| Formula | Space group | Functional | Remark | Result | observed |
|---|---|---|---|---|---|
| Ba6RhAu2O | #14 | r²SCAN | - | mean Bader basin volume (Ba) 32.5 Å³; mean Bader basin volume (Rh) 37.5 Å³; mean Bader basin volume (Au) 46.8 Å³; mean Bader basin volume (O) 18.3 Å³ | - |
| ScNiIrSi3 | I4/mmm | r²SCAN | - | electrons per atom (filled shells, Sc 3d) 1.9; band centre from the Fermi level (filled shells, Sc 3d) -2.42 eV; electrons per atom (filled shells, Ni 3d) 8.9; band centre from the Fermi level (filled shells, Ni 3d) -3.01 eV; electrons per atom (filled shells, Ir 5d) 8.1; band centre from the Fermi level (filled shells, Ir 5d) -3.61 eV | - |
| Cs2U3HfO12 | R-3m | r²SCAN | - | energy above hull 0.0 meV/atom; cohesive energy 6.46 eV/atom; density 6.67 g/cm³; formation energy with spin-orbit coupling -3.268 eV/atom | - |
| KLiCo2Cl6 | #15 | r2SCAN+U+rVV10 | - | magnetic moment 0.00 μB/atom | - |
| La2Pt4Ga3Sb | #115 | r²SCAN | - | field gradient Vzz (La) 5.13 ×10²¹ V/m²; field gradient's asymmetry (La) 0.65; quadrupole coupling size (La) 25.5 MHz; highest NQR line (La) 5.23 MHz; field gradient Vzz (Sb) -11.8 ×10²¹ V/m²; field gradient's asymmetry (Sb) 0.00 | - |
| CaNi4Zn | #216 | r²SCAN | - | permittivity at 633 nm (ε1) -11; permittivity at 633 nm (ε2) 20 | - |
| Ba6UO8 | #225 | r2SCAN+U | - | calculated band gap with spin-orbit coupling 0.00 eV | - |
| Ag3NiBr2F6 | #12 | r2SCAN+U | - | electrons per atom (filled shells, F 2p) 5.6; band centre from the Fermi level (filled shells, F 2p) -3.72 eV | - |
| Hf3Al3N | #227 | r²SCAN | - | plasma frequency 2.62 eV; rms Fermi velocity 3.16 ×10⁵ m/s; resistivity times mean free path 24.9 ×10⁻¹⁶ Ω m² | - |
| K2LiPS4 | Fddd | r2SCAN+rVV10 shifted to the HSE06 gap | - | onset of direct absorption at 1 per μm 3.99 eV; calculated onset above band gap 0.38 eV; onset of direct absorption at 10 per μm 4.92 eV; direct absorption at 589 nm 0.00 per μm; efficiency of an ideal solar cell 0.5 μm thick by direct absorption 0.1 % | - |
| RbPuSbO6 | Imma | r2SCAN shifted to the HSE06 gap | - | calculated onset above band gap 0.36 eV; onset of direct absorption at 10 per μm 3.32 eV; direct absorption at 589 nm 0.00 per μm; efficiency of an ideal solar cell 0.5 μm thick by direct absorption 4.9 % | - |
| YbTh(PO4)2 | #5 | r²SCAN | - | energy above hull 45 meV/atom; cohesive energy 6.25 eV/atom; density 6.32 g/cm³; formation energy with spin-orbit coupling -3.125 eV/atom | - |
| Mg2HgZnSe4 | #121 | r2SCAN+rVV10 | - | bulk over shear modulus 3.01; longitudinal sound speed 3.95 km/s; transverse sound speed 1.89 km/s; mean sound speed 2.13 km/s; Debye temperature 215 K; minimum lattice thermal conductivity 0.49 W/(m K) | - |
| Na4NiRhO6 | #5 | r2SCAN+U | - | mean Bader basin volume (Na) 7.5 Å³; mean Bader basin volume (Ni) 8.3 Å³; mean Bader basin volume (Rh) 10.5 Å³; mean Bader basin volume (O) 13.4 Å³ | - |
| CsCrVI6 | #149 | r2SCAN+U+rVV10 | - | field gradient Vzz (I) -32.7 ×10²¹ V/m²; field gradient's asymmetry (I) 0.96; quadrupole coupling size (I) 544 MHz; highest NQR line (I) 145 MHz | - |
| C4H4CaO6 | #15 | r2SCAN+rVV10 | - | volume 9.1 Å³/atom | volume 9.39 Å³/atom (298 K, diffraction) |
| LiTl2AgS4 | #82 | r2SCAN+rVV10 | - | electrons per atom (filled shells, Tl 6s) 1.2; band centre from the valence band top (filled shells, Tl 6s) -6.64 eV; electrons per atom (filled shells, Tl 6p) 1.5; electrons per atom (filled shells, Ag 4d) 9.8; band centre from the valence band top (filled shells, Ag 4d) -2.76 eV; electrons per atom (filled shells, S 3p) 4.7 | - |
| BaSeO3 | #161 | r²SCAN | - | electron mass (in the ab plane) 1.0 m_e; electron mass (along c) 0.89 m_e | - |
| Pr3BiO6 | #148 | r2SCAN shifted to the HSE06 gap | 4f levels left out | onset of direct absorption at 1 per μm 3.87 eV; calculated onset above band gap 0.09 eV; onset of direct absorption at 10 per μm 4.36 eV; direct absorption at 589 nm 0.00 per μm; efficiency of an ideal solar cell 0.5 μm thick by direct absorption 0.1 % | - |
| Ti3Pd5 | P4/mmm | r²SCAN | - | permittivity at 633 nm (ε1) 13; permittivity at 633 nm (ε2) 18 | - |
| Na2SrPbBr6 | #146 | r2SCAN+rVV10 | - | volume 32.6 Å³/atom | - |
| double perovskite Ba2ZnWO6 | - | r²SCAN | - | gap slope with pressure -10.3 meV/GPa; calculated gap slope with log volume 1.47 eV; calculated least direct gap slope with log volume -1.91 eV; hydrostatic bulk modulus 142 GPa | - |
| Pt2AuGa4 | #12 | r²SCAN | - | mean Bader basin volume (Pt) 22.6 Å³; mean Bader basin volume (Au) 23.0 Å³; mean Bader basin volume (Ga) 13.8 Å³ | - |
| Ag4SF2 | #11 | r²SCAN | - | interband onset 0.51 eV; sunlight absorbed by an opaque piece 75 %; daylight through a 10 nm film 66 %; width of hyperbolic range 0.00 eV; mean interband ε2 from 800 to 2500 nm 2.2 | - |